Formula	Symmetry	Case	Functional	Result	experimental value
Cd1 Ge12 Ni7 O32	No. 8	-	r2SCAN+U	shear modulus 72 GPa; Young's modulus 188 GPa	-
As4 Cd1 Ga4 S1	No. 160	-	the study of doping limits (r2SCAN, against HSE06's band edges)	n-type doping limit below the conduction-band bottom -0.18 eV; p-type doping limit above the valence-band top -0.22 eV; lower doping limit -0.22 eV	-
(1 0 -1)-oriented Ag1 Bi1 Cl4 surface	No. 15	-	DFT (r2SCAN)	surface energy 0.12 J/m²	-
clinoenstatite (MgSiO3)	P21/c	-	DFT (r2SCAN)	volume 10.4 Å³ per atom	volume = 10.46 Å³/atom (diffraction)
KZnAs	P4/nmm	elements: metals	r2SCAN+rVV10	energy of the cheapest swap of two unlike atoms 3.41 eV	-
weberite-type La₃TaO₇	-	-	DFT (r2SCAN)	energy of formation -3.65 eV per atom	-
PtAs	P-3m1	interstitial B	DFT (r2SCAN)	binding energy of one added B atom -0.82 eV; volume that one added B atom takes up 6.8 Å³; change of the cell's net moment with one B atom added 0.00 μB	-
(0 2 1)-oriented Au3 Hf1 surface	No. 59	-	r2SCAN+rVV10	surface energy 1.51 J/m²	-
C4 Hf3 Mo1	No. 166	interstitial hydrogen	DFT (r2SCAN)	binding energy of one added H atom -0.78 eV; volume that one added H atom takes up 6.8 Å³; change of the cell's net moment with one H atom added 0.00 μB	-
As2 Nd1 Pd4	No. 136	-	DFT (r2SCAN)	energy of formation -0.81 eV per atom	-
In7 Te10	No. 155	-	DFT (r2SCAN)	volume 38.0 Å³ per atom	volume = 35.52 Å³/atom (diffraction)
Cd1 Ga1 Sb1 Te1	No. 31	-	hybrid DFT (HSE06)	calculated band gap 1.05 eV	-